| crystal | symmetry | system | functional | calculated band-gap energy [eV] | observed |
|---|---|---|---|---|---|
| wurtzite copper monochloride | P63mc, No. 186 | - | optB88-vdW | 0.4 | CuCl (F-43m): band gap = 3.42 eV (single crystal, direct) |
| AlLiSi2N4 | I-4, No. 82 | - | HSE06@PBE | 4.6 | - |
| dibismuth tetroxide | P42/mnm, No. 136 | +3.6% [001] uniaxial strain | r2SCAN | 0.0 | unstrained BiO2 (C2/c): band gap = 2.0 eV (powder) |
| FeVO3 | R32, No. 155 | - | PBE | 0.0 | - |